Computed values

According to hybrid DFT (HSE06), Cd3S2Te (Cm) (+3% biaxial strain in the (001) plane) has a computed min. direct gap of 1.396 eV, a hole effective mass mh* harmonically averaged over directions of 0.347 m_e, a strain energy per atom of 13.34 meV per atom and a mean in-plane stress σ∥ (positive = tensile) of 2.536 GPa.
At the DD-r2SCANH level, rhombohedral selenium (R-3) (at 3 GPa) shows a computed min. direct gap of 1.845 eV. As measured, Se (P3221) at ambient pressure has a smallest direct gap of 1.95 eV (at an unstated temperature).
At the DFT-PBEsol level, K2InAsI6 (R3) shows a computed min. direct gap of 0.153 eV.
According to hybrid DFT (HSE06), Mg2PbCl6 (P-31m) has a computed min. direct gap of 5.274 eV.
At the hybrid DFT (HSE06) level, Pb3Be2S5 (R3m) shows a computed min. direct gap of 1.851 eV.
At the hybrid DFT (HSE06) level, ordered Ba0.25Sr0.75O2 (Fmmm) (-1% uniaxial strain along [001]) shows a computed min. direct gap of 4.192 eV, a strain energy per atom of 0.975 meV per atom and a stress along the uniaxial loading direction (positive for tension) of -1.818 GPa.
At the DFT-PBEsol level, Ga5PAs4 (Imm2) (+3% biaxial strain in the (001) plane, other dimensions held) shows a computed min. direct gap of 0.149 eV. In the lab, unstrained Ga5PAs4 (alloy, F-43m) shows a band gap of 1.62 eV (300 K).
At the WC level, CuAgB2Se4 (I-4) (+1.5% biaxial strain in the (001) plane) shows a computed min. direct gap of 1.572 eV.
At the BEEF-vdW level, beta-vanadia shows a computed min. direct gap of 1.753 eV. In the lab, V2O5 (Pmmn) shows a smallest direct gap of 2.3 eV (powder, diffuse reflectance).
According to r2SCAN+D3(BJ), C3H6N8 (P-1) has a computed min. direct gap of 4.361 eV.
According to HSE12, SrSn2Te3 (P-3m1) has a computed min. direct gap of 1.194 eV, a hole effective mass mh* harmonically averaged over directions of 0.186 m_e, a shear modulus (VRH average) of 25.62 GPa, a Young's modulus (Voigt–Reuss–Hill average) of 63.62 GPa, an elastic stiffness constant C11 of 72.42 GPa and an elastic stiffness constant C12 of 18.29 GPa.
According to M11, SrPdO3 (P63/mmc) (on the lattice of SrNiO3) has a computed min. direct gap of 8.430 eV.
According to GW (G0W0@PBE), cooperite (platinum monosulfide) (+0.75% biaxial strain in the (001) plane) has a computed min. direct gap of 1.266 eV. As measured, unstrained PtS (P42/mmc) has an optical gap of 0.8 eV (300 K, direct).
At the hybrid DFT (HSE06) level, Cd4MgSTe4 (Cm) shows a computed min. direct gap of 1.685 eV.
At the PBE0 level, Ca3SiO (Pnma) (-2.25% uniaxial strain along [100]) shows a computed min. direct gap of 1.159 eV. Experimentally, unstrained Ca3SiO (Pnma) has a band gap of 0.87 eV (powder, diffuse reflectance).
At the GW (G0W0@PBEsol) level, O3-NaScO2 shows a computed min. direct gap of 6.863 eV.
According to HSE06@PBE, Cs2AgBiBr6 (Fm-3m) (+2.4% biaxial strain in the (001) plane) has a computed min. direct gap of 3.206 eV. When Cs2AgBiBr6 (Fm-3m) is measured, the smallest direct gap is 2.5 eV (film, optical absorption).
At the rev-vdW-DF2 level, ordered BCl0.5Br2.5 (Pm) (at 1 GPa) shows a computed min. direct gap of 3.727 eV.
At the B1WC level, zinc-blende mercuric telluride (-1% biaxial strain in the (110) plane) (remark: doubtful: the k-mesh, or the interpolation on it, may be too coarse) shows a computed min. direct gap of 0.338 eV. As measured, unstrained HgTe (zincblende, F-43m) has a band gap of 0.0 eV (298 K, zero-gap, direct).
According to DFT (r2SCAN), HgZnSeTe (P-4m2) has a computed min. direct gap of 0.271 eV.
According to DFT (LDA), Pb3ZnS4 (R-3m) (remark: doubtful: the gap is so narrow that the bands may be crossed or inverted) has a computed min. direct gap of 0.323 eV.
According to HSE06+D3, C7H5P (Pc) (on the lattice of C7H5As) has a computed min. direct gap of 4.175 eV, a shear modulus (VRH average) of 2.47 GPa, a Young's modulus (Voigt–Reuss–Hill average) of 6.33 GPa and a Poisson's ratio (Hill) of 0.281.
According to HSE03, HfSnPtSe6 (P3m1) has a computed min. direct gap of 1.502 eV.
At the hybrid DFT (HSE06) level, Rb2ZnSnTe4 (I-42m) shows a computed min. direct gap of 1.927 eV and a hole effective mass mh* harmonically averaged over directions of 0.681 m_e.